Formula	Symmetry	Case	Method	Remark	Result	lab value
TiZrNiSi3	Amm2	-	GGA-PBEsol	-	formation energy -0.58 eV per atom	-
BaMg2LaFe	P4/mmm	P4/mmm site ordering	GGA-PBEsol	-	density of states within about 0.4 eV of the Fermi level 0.894 states/eV per atom	-
C4H5N3O2	P1	+1% uniaxial deformation along [010]	HSE06+D3	-	longest distance from C to its first shell of neighbours 1.412 Å; mean transverse strain -0.200 %	-
Ni2Nb2Si3Ge	P4mm	-	GGA-PBEsol	doubtful: the cell is unstable against strain in DFT	elastic constant C11 147.8 GPa; elastic constant C12 219.2 GPa; elastic constant C13 161.6 GPa; elastic constant C33 204.0 GPa; elastic constant C44 29.69 GPa	-
H4NiO2I2	Pmna	at 2.5 GPa	HSE	-	onset of strong absorption (10 per μm) 3.526 eV; reflectance at 589 nm 12.79 %; refractive index at 589 nm 2.113; extinction coefficient at 589 nm 0.000; extinction coefficient at 193 nm 0.190	-
NbSe2	C2/m	-	r2SCAN+D3(BJ)	doubtful: the cell's symmetry or starting geometry may have kept it from a lower structure	density of states within about 0.4 eV of the Fermi level 0.529 states/eV per atom	-
ZrPdSi	P63mc	-	PET-OMat-S (machine-learned potential)	-	formation energy -0.87 eV per atom	-
Rh5PtNi4	P3m1	-2.4% uniaxial deformation along [0001]	SevenNet-0 (machine-learned potential)	-	volume 13.2 Å³ per atom	-
TiCr2	Fd-3m	pressurized to 16 GPa	PET-OMAD-S (machine-learned potential)	-	volume 12.1 Å³ per atom	TiCr2 (P63/mmc) at ambient pressure: volume 14.05 Å³/atom (diffraction)
Fe2RhCo2NiGa2	P-4m2	-	GGA-PBEsol	-	density of states within about 0.2 eV of the Fermi level 0.804 states/eV per atom; spin polarisation near the Fermi level -46.46 %; shear modulus (Hill average) 50.40 GPa; Young's modulus (Hill average) 139.5 GPa; elastic constant C11 325.5 GPa; elastic constant C12 78.62 GPa	-
CaPbY4O8	F-43m	-	DD-r2SCANH	-	theoretical smallest direct gap 5.070 eV	-
lithium arsenate	P-43n	-	SevenNet-0 (machine-learned potential)	-	longitudinal speed of sound in a polycrystal 5.952 km/s; transverse speed of sound in a polycrystal 3.378 km/s; elastic Debye temperature 506.1 K	-
brookite TiO2	Pbca	+5.4% shear strain between [001] and [100]	mBJ	-	theoretical band gap 3.26 eV	unstrained TiO2 (brookite, Pbca): band gap 3.2 eV
vanadium aluminum carbide	R-3m	-	PET-OMat-S (machine-learned potential)	-	lowest optical phonon at the zone centre (negative if imaginary) 172.1 cm⁻¹	-
SnMoS4	Pmma	(010) in-plane biaxial strain of +0.8%	rev-vdW-DF2	-	lattice constant a 10.83 Å; lattice constant b 3.387 Å; lattice constant c 6.619 Å; density 4.690 g/cm³; mean distance to the nearest neighbour 2.449 Å; shortest distance from S to its first shell of neighbours 2.366 Å	-
Ca3PbSe4	P4/mmm	-	vdW-DF-cx	-	hole mass (harmonic mean over directions) 0.174 m_e; shear modulus (Hill average) 32.55 GPa; Young's modulus (Hill average) 80.84 GPa; elastic constant C11 94.89 GPa; elastic constant C12 45.73 GPa	-
C10H10F6ClN2P	C2/m	-	rVV10	doubtful	electron effective mass 3.72 electron masses	-
SrAg2SiO3Se	P1	-	TPSS	doubtful: it includes the strain energy of another functional's geometry	formation energy -1.61 eV per atom	-
PbMnWO6	P312	UUDD spin arrangement	GGA-PBEsol	-	mean distance to the nearest neighbour 1.966 Å	-
Ag2Pt2Ga	Immm	-	PET-MAD-S 1.6 (machine-learned potential)	without LO-TO splitting	highest zone-center phonon 276 cm⁻¹	-
Ag2InBiI6	R3	on the lattice of K2InBiI6	GGA-PBEsol	-	hole mass (harmonic mean over directions) 0.623 m_e	-
MnCu5P	P4/mmm	-	GGA-PBEsol	-	magnetic moment 0.61 μB per atom	-
C26H10F2N4S2	P-1	-	rVV10	-	electron effective mass 1.30 electron masses	-
HfSnSe4	P-3m1	+2% biaxial strain in the (0001) plane, other dimensions held	r2SCAN+D3(BJ)	-	energy relative to the unstrained cell 8.950 meV/atom; mean in-plane stress, positive in tension 2.724 GPa	-